Task: estimate the GGA-PBEsol result for Cu (Fm-3m) (+2% uniaxial strain along [111]).
Answer: D(E) averaged from about 0.2 eV below to about 0.2 eV above EF 0.300 states/eV per atom, Fermi velocity averaged over the Fermi surface 10.84 10⁵ m/s, ħω_p (directional average) 9.031 eV, basal-plane Drude plasma energy ħω_p 9.044 eV, ωp ∥ c 9.006 eV and (ρλ)_avg over directions 6.574 10⁻¹⁶ Ω m²
Experiment gives unstrained Cu (Fm-3m) a plasma energy of 8.7 eV (Drude fit with constant interband permittivity), a plasma energy of 8.4 eV (300 K, infrared Drude fit) and a plasma energy of 9.3 eV (bulk).

Q: What does GGA-PBEsol give for antiperovskite La3InN?
A: The D(E) averaged from about 0.2 eV below to about 0.2 eV above EF is 0.523 states/eV per atom, the ħω_p (directional average) is 3.574 eV and the (ρλ)_avg over directions is 19.31 10⁻¹⁶ Ω m².

Task: estimate the GW (G₀W₀@PBE) result for perovskite KTaO3 (under biaxial strain of +1.2% in the (001) plane).
Answer: calculated minimum vertical band gap 4.028 eV
As measured, unstrained KTaO3 (Pm-3m) has a smallest direct gap of 4.35 eV (single crystal, spectroscopic ellipsometry).

Q: What does revPBE give for Ag2Au (R-3m, No. 166)?
A: The D(E) averaged from about 0.2 eV below to about 0.2 eV above EF is 0.275 states/eV per atom and the Fermi velocity averaged over the Fermi surface is 13.13 10⁵ m/s.

Q: What does DFT-LDA give for ε-TiH2?
A: The D(E) averaged from about 0.2 eV below to about 0.2 eV above EF is 0.372 states/eV per atom, the polycrystalline shear modulus in the Voigt-Reuss-Hill approximation is 27.21 GPa, the Young's modulus (Voigt–Reuss–Hill average) is 77.25 GPa, the elastic constant C11 is 250.6 GPa, the elastic constant C12 is 117.2 GPa and the elastic constant C13 is 134.8 GPa.

Task: estimate the r²SCAN result for TiGeSi (Fdd2, No. 43).
Answer: atomic volume 15 A^3/atom

Task: estimate the GGA-PBE result for α-LiAlO2 (R-3m, No. 166) (under biaxial strain of -0.8% in the (11-20) plane).
Answer: effective mass of electrons 0.53 m0

Q: What does r²SCAN give for B2 PdCu (Pm-3m, No. 221) (+1% strain applied along the [110] axis)?
A: The calculated Eg is 0.0 eV.
Measurements on unstrained PdCu (Pm-3m) find a band gap of 0 eV (metallic, no gap).

Q: What does r²SCAN give for Au (under biaxial strain of +1% in the (001) plane)?
A: The room-temperature resistivity is 3 μΩ cm.
When unstrained Au (fcc, Fm-3m) is measured, the resistivity is 2.22 μΩ cm (298 K).

Q: What does GGA-PBEsol give for CaB6 (Pm-3m)?
A: The polycrystalline longitudinal sound velocity is 10.35 km/s, the S-wave velocity of the polycrystalline material is 5.835 km/s and the Debye temperature (elastic) is 895.2 K.
When it is measured, the Debye temperature is 700 K (diffraction, x-ray).

Q: What does GGA-PBEsol give for CaSi2 (I41/amd)?
A: The D(E) averaged from about 0.2 eV below to about 0.2 eV above EF is 0.262 states/eV per atom, the polycrystalline shear modulus in the Voigt-Reuss-Hill approximation is 34.86 GPa, the Young's modulus (Voigt–Reuss–Hill average) is 88.80 GPa, the elastic constant C11 is 80.29 GPa, the elastic constant C12 is 51.49 GPa and the elastic constant C13 is 41.60 GPa.

Q: What does GGA-PBEsol give for ordered In0.75Al0.25Sb (P-4m2, No. 115)?
A: The bulk elastic modulus is 45 GPa.

Q: What does GGA-PBEsol give for GaAlN2 (R3m) (+0.8% biaxial strain in the (0001) plane)?
A: The effective mass of electrons is 0.22 m0.

Q: What does r²SCAN give for HfMoC (P3m1, No. 156) (remark: doubtful)?
A: The room-temperature resistivity is 134 μΩ cm.

Q: What does GGA-PBEsol give for SnGeSi4 (I-4m2) (+3% biaxial strain in the (001) plane) (remark: without LO-TO splitting)?
A: The highest phonon wavenumber at q = 0 (without LO–TO splitting) is 431 cm^-1.

Task: estimate the r²SCAN result for Hf2CO (R-3m, No. 166) (remark: doubtful: it includes the strain energy of another functional's geometry).
Answer: heat of formation -1.9 eV per atom

Task: estimate the HSE06@PBE result for antiperovskite K3BrO (with the lattice vectors of K3AuO).
Answer: calculated Eg 2.4 eV

Q: What does GGA-PBEsol give for CdPbSe2 (P-4m2, No. 115)?
A: The calculated Eg is 0.7 eV.

Task: estimate the GGA-PBEsol result for wurtzite ZnS (P63mc, No. 186) (+1% strain along [0001], no Poisson relaxation).
Answer: lowest optical phonon frequency at Γ (imaginary shown as negative) 69.96 cm^-1

Q: What does GGA-PBE give for B3 ZnO (under biaxial strain of +2.4% in the (001) plane) (remark: without LO-TO splitting)?
A: The highest phonon wavenumber at q = 0 (without LO–TO splitting) is 364 cm^-1.
In experiments on unstrained ZnO (P63mc), the highest zone-centre phonon is 551.7 cm⁻¹ (single crystal, 10 K, inelastic neutron scattering).

Q: What does DFT-LDA give for ordered CsI0.25Cl0.75 (Im-3m, No. 229)?
A: The mean electronic dielectric constant ε∞ is 3.280, the zero-frequency electronic refractive index (directional average) is 1.811 and the birefringence (ne − no) is 0.000.

Q: What does GGA-PBEsol give for WAlN2 (P3m1, No. 156)?
A: The D(E) averaged from about 0.2 eV below to about 0.2 eV above EF is 0.663 states/eV per atom, the Fermi velocity averaged over the Fermi surface is 2.471 10⁵ m/s, the polycrystalline shear modulus in the Voigt-Reuss-Hill approximation is 102.0 GPa, the Young's modulus (Voigt–Reuss–Hill average) is 269.6 GPa, the elastic constant C11 is 384.7 GPa and the elastic constant C12 is 159.2 GPa.

Q: What does B3LYP give for fluorite-type BaF2 (under biaxial strain of -1% in the (111) plane)?
A: The calculated Eg is 9.1 eV.
In the lab, unstrained BaF2 (Fm-3m) shows a band gap of 10.5 eV.

Q: What does PET-OMAD-S (machine-learned potential) give for GaSb (at 3 GPa)?
A: The polycrystalline longitudinal sound velocity is 4.063 km/s, the S-wave velocity of the polycrystalline material is 2.107 km/s and the Debye temperature (elastic) is 234.1 K.
When GaSb (F-43m) at ambient pressure is measured, the longitudinal speed of sound is 4.3 km/s, the transverse speed of sound is 2.52 km/s and the Debye temperature is 266 K.

Q: What does GGA-PBE give for TaNbMoP3 (P-6, No. 174)?
A: The D(E) averaged from about 0.2 eV below to about 0.2 eV above EF is 0.423 states/eV per atom.

Q: What does MACE-MPA-0+D3(BJ) (machine-learned potential) give for rutile SnO2 (P42/mnm)?
A: The lowest optical phonon frequency at Γ (imaginary shown as negative) is 99.33 cm^-1.

Q: What does RPBE give for SnP3 (R-3m, No. 166)?
A: The D(E) averaged from about 0.2 eV below to about 0.2 eV above EF is 0.238 states/eV per atom.

Q: What does PET-OMAD-S (machine-learned potential) give for ordered Sn0.5Si0.5O2 (I41/amd, No. 141) (remark: without LO-TO splitting)?
A: The highest phonon wavenumber at q = 0 (without LO–TO splitting) is 977 cm^-1.

Task: estimate the GGA-PBEsol result for NbRu3Al2 (P-3m1, No. 164).
Answer: lowest optical phonon frequency at Γ (imaginary shown as negative) 170.3 cm^-1, phonon-limited in-plane resistivity ρab at 300 K 16.54 μΩ cm, c-axis ρe-ph at 300 K 19.48 μΩ cm, total EPC strength λ 0.213 and electron mean free path at 300 K 9.580 nm

Task: estimate the r²SCAN result for TaTi2C3 (P-3m1).
Answer: atomic volume 10 A^3/atom

Q: What does r²SCAN give for fluorite-type PtSn2 (Fm-3m) (-1.5% uniaxial strain along [111])?
A: The ρλ perpendicular to the c-axis is 14.39 10⁻¹⁶ Ω m², the ρλ figure of merit for c-axis transport is 15.11 10⁻¹⁶ Ω m², the strain energy per atom is 1.372 meV per atom and the longitudinal stress in uniaxial tension (+) or compression (−) is -1.302 GPa.

Q: What does MACE-MPA-0 (machine-learned potential) give for TaC (P-62m)?
A: The heat of formation is -0.1 eV per atom.
Measurements on TaC (fcc, Fm-3m) find a formation enthalpy of -150.7 kJ/mol (298 K).